DFT results

crystal & space group & system & functional & cell volume per atom [Å³/atom] & observed \\
\hline
thortveitite-type In$_{2}$Si$_{2}$O$_{7}$ & - & -0.8% uniaxial strain along [010] & PET-OMAD-S (machine-learned potential) & 12.0 & unstrained In2Si2O7 (C2/m): volume = 11.89 Å³/atom (300 K, diffraction) \\
HfZrS$_{2}$Te$_{2}$ & Cm & - & SCAN+rVV10 & 27.1 & - \\
ilmenite-type ZnSnO$_{3}$ & R-3 & +1.5% biaxial strain in the (0001) plane & rigid-ion Morse (force field) & 11.4 & - \\
CoSi & Pnma & +0.5% uniaxial strain along [010] & LDA & 11.1 & - \\